Calculated properties

* CaZnHgF₆ (space group Imm2): SevenNet-l3i5 (machine-learned potential) formation energy from the elements -2.52 eV atom⁻¹
* NaYBi₂O₆ (space group R3), same cell size and shape as NaScBi₂O₆: HSE computed E_g^dir 2.187 eV
* Mg₄IrCu (space group I422): AM05 volume per atom 17.9 Å^3/atom
* MgTe (space group R3m): r²SCAN transverse sound velocity v_t of the polycrystalline aggregate 1.904 km s⁻¹, Debye temperature from elastic wave velocities 197.0 K
* V₆CuAu (space group Pm3̄): MACE-MPA-0 (machine-learned potential) (remark: without LO-TO splitting) ω_max(Γ) 196 1/cm
* Pd₃Al (space group I4/mmm): HSE (remark: doubtful: it includes the strain energy of another functional's geometry) formation energy from the elements -0.77 eV atom⁻¹
* InBi (space group P4/nmm): BEEF-vdW volume per atom 32.4 Å^3/atom [observed: volume = 29.88 Å³/atom (diffraction)]
* Sn₇S₂Se₂Te₃ (space group C2/m): GGA-PBEsol (remark: without LO-TO splitting) ω_max(Γ) 178 1/cm
* Zr4InB2S (space group P-6m2): r2SCAN+D3(BJ)-ATM density of states within about 0.2 eV of the Fermi energy 0.431 states/eV per atom
* AuZn2Ga (space group R3m): GGA-PBEsol volume per atom 17.1 Å^3/atom
* wolframite InTaO₄: r²SCAN ε(0) 17.0
* CsNa2InCl6 (space group R3): r²SCAN (remark: without LO-TO splitting) ω_max(Γ) 271 1/cm
* MgCuVO₄ (space group Cmcm): r²SCAN volume per atom 11.0 Å^3/atom
* CsPdO₆Br (space group P312): HSE volume per atom 16.3 Å^3/atom
* HfZr3C (space group Pm-3m), on the lattice of HfZr3O: AM05 computed band gap 0.00 eV
* Ca₅Sb₂OTe (space group P4/mmm): GGA-PBEsol computed band gap 0.78 eV